Simulation summary

Formula & Space group & System & Theory & Result & expt. \\
\hline
Ge2SbAlTe5 & P3m1 & -2% biaxial strain in the (0001) plane & rev-vdW-DF2 & energy difference ΔE with respect to the unstrained lattice 6.326 meV per atom; average in-plane normal stress (+ tensile, − compressive) -1.831 GPa & - \\
ZrSn$_3$S$_8$ & - & free-standing 2D crystal, in-plane ε$_{xx}$ = ε$_{yy}$ = -1.2% & HSE06 & VBM depth below vacuum 7.22 eV & - \\
CdZnTe$_2$ & P$\bar{4}$m2 & - & PBE & calculated energy gap 0.76 eV & - \\
Sn$_2$GeSiN$_4$ & Pmc2$_1$ & - & HSE06@PBE & calculated energy gap 1.01 eV & - \\
MgB$_2$F$_8$ & P$\bar{3}$m1 & - & SevenNet-0+D3(BJ) (machine-learned potential) & atomic volume 11.7 Å^3/atom & - \\
Pb$_2$SbBr & P3m1 & - & PBE & calculated energy gap 0.41 eV & - \\
ReSTe & R3m & - & r²SCAN+rVV10 & atomic volume 21.1 Å^3/atom & ReSTe (F-43m): volume = 21.11 Å³/atom (296 K, diffraction) \\
Cr$_2$TaNbO$_8$ & Imm2 & - & HSE06 & total magnetic moment per atom 0.50 μB per atom & - \\
vacancy-ordered double perovskite cesium hexaiodoplatinate & - & - & PET-MAD-S 1.6+D3(BJ) (machine-learned potential) & atomic volume 40.3 Å^3/atom & volume = 38.59 Å³/atom (diffraction) \\
Fe$_3$PtPdNi & Amm2 & [100] axis strained uniaxially by +0.8% & PBE & total magnetic moment per atom 1.67 μB per atom & - \\
PbSi$_3$C$_2$Ge$_2$ & Pmm2 & - & PET-MAD-S 1.6 (machine-learned potential) & lowest q = 0 optical phonon frequency ν$_{opt}$ (minus sign if imaginary) 46.39 cm⁻¹ & - \\
In2Ga3Al3N8 & Pm & - & PBEsol & electron effective mass 0.18 m0 & - \\